Computed values

Compound  Space group  Theory  Volume [Å³ per atom]  measured
CuFeS2  I-42d  r²SCAN+rVV10  17.8  volume 18.22 Å³/atom (diffraction)
demicheleite-(Br) (BiSBr)  Pnma  rVV10  28.2  volume 26.00 Å³/atom (diffraction)